Calculated properties

Within PBEsol+D3, HgB₂C₈N₈ (space group P3̄m1, No. 164) is found to have a calculated band gap of 4.63 eV.
MgSr₂BaSi₂O₈ (space group P3̄m1, No. 164) was studied in DFT-r2SCAN (remark: without LO-TO splitting), where its ω_max(Γ) equals 1013 1/cm.
Within DFT-PBEsol, GaNi₂Pd (space group P4/mmm, No. 123) (under biaxial strain of +1.6% in the (110) plane, other dimensions fixed) is found to have a lowest zone-center optical phonon frequency (negative if imaginary) of 113.4 1/cm.
Within PET-OMAD-S (machine-learned potential), Zn₂Cd₂Se₃Te (space group Cm, No. 8) is found to have a lowest zone-center optical phonon frequency (negative if imaginary) of 37.96 1/cm.
Within PET-OMat-S (machine-learned potential), Cu₄Ti₃ (space group I4/mmm, No. 139) (+1% (001) biaxial strain) is found to have a lowest zone-center optical phonon frequency (negative if imaginary) of 109.6 1/cm.
Hg₃Cd₃S₂Se₄ (space group P3̄m1, No. 164) was studied in DFT-PBEsol, where its heat of formation equals -0.31 eV/atom.
Within DFT-r2SCAN, Ru₂NbTi (space group P4/mmm, No. 123) (shear strain of +1.2% between the [100] and [001] directions) is found to have a nearest-neighbor distance averaged over all atoms of 2.682 Å, a minimum first-shell distance around Ru of 2.682 Å and a longest Ru bond length in the first coordination shell of 2.713 Å.
Within DFT-r2SCAN, GaY₂Sc₃N₆ (space group P3m1, No. 156) (same cell size and shape as Sc₃In₂GaN₆) is found to have a nearest-neighbor distance averaged over all atoms of 2.058 Å and a mean Y-site bond distance (CN = 4) of 2.185 Å.
Ga₃La₂Ca (space group P4/mmm, No. 123) was studied in DFT (LDA), where its D(E) averaged from about 0.2 eV below to about 0.2 eV above EF equals 0.785 states/eV per atom.
Within DFT-PBEsol, TiZr₄HfN₆ (space group P4mm, No. 99) is found to have a lowest zone-center optical phonon frequency (negative if imaginary) of 87.04 1/cm, a phonon-limited basal-plane resistivity at 300 K of 19.42 μΩ-cm, a phonon-limited electrical resistivity ρc at 300 K of 23.38 μΩ-cm, an EPC constant λ of 0.956 and a conduction-electron mean free path at 300 K of 4.147 nm.
HgLuYO₂ (space group I4mm, No. 107) (same cell size and shape as YLuAgO₂) was studied in optPBE-vdW, where its calculated band gap equals 0.00 eV.
Within DFT-HSE06, InAl3P3Bi (space group P3m1) is found to have a lowest zone-center optical phonon frequency (negative if imaginary) of 40.91 1/cm.
CdNa₂GeSe₃S (space group Cm, No. 8) was studied in DFT-PBEsol, where its crystallographic density Dx equals 4.525 g/cm³, its nearest-neighbor distance averaged over all atoms equals 2.513 Å, its unit-cell parameter a equals 6.621 Å, its lattice constant b equals 10.61 Å, its c equals 6.137 Å and its angle β between the conventional lattice vectors a and c equals 121.6 °.
Within DFT-HSE06, hexagonal iron germanide (space group P6/mmm, No. 191) (remark: without LO-TO splitting) is found to have an ω_max(Γ) of 305 1/cm. Experiment gives FeGe (cubic B20, P213) a highest zone-centre phonon of 290 cm⁻¹ (single crystal, far-infrared reflectivity).
Au₂Na₂Se₃S (space group Amm2, No. 38) was studied in DFT-PBEsol, where its atomic volume equals 23.1 Å³ per atom.
Cu₂Rh (space group P6̄2m, No. 189) was studied in DFT-HSE06 (remark: doubtful), where its heat of formation equals 0.12 eV/atom.
YScB4 (space group Pmmm) (1 + 1 superlattice) was studied in DFT-PBEsol, where its atomic volume equals 10.9 Å³ per atom.
Ga3AlB3N7 (space group R3m) (at 8 GPa) was studied in DFT-r2SCAN, where its ΔV/V equals -3.102 %.
PtV (space group P4/nmm, No. 129) was studied in DFT (LDA), where its D(E) averaged from about 0.4 eV below to about 0.4 eV above EF equals 0.927 states/eV per atom.
Cu₂Sc₃Mg₃ (space group P6̄2m, No. 189) was studied in PET-OMat-S (machine-learned potential), where its lowest zone-center optical phonon frequency (negative if imaginary) equals 67.54 1/cm.
Within optB88-vdW, hafnium triselenide (HfSe₃) (space group P2₁/m, No. 11) is found to have an atomic volume of 24.1 Å³ per atom.
Pb₂RbCsF₆ (space group Pm, No. 6) was studied in DFT-r2SCAN, where its Voigt–Reuss–Hill shear modulus equals 5.12 GPa, its polycrystalline Young's modulus (Hill) equals 13.45 GPa, its ν_VRH equals 0.314, its isotropic aggregate VP equals 1.893 km/s and its speed of sound (shear waves, polycrystal) equals 0.987 km/s.
Al₂TaTi₃N₂ (space group P3m1, No. 156) was studied in DFT-PBEsol, where its heat of formation equals -1.17 eV/atom.
Within DFT-PBEsol, Au2In2B (space group Immm) is found to have an atomic volume of 18.7 Å³ per atom.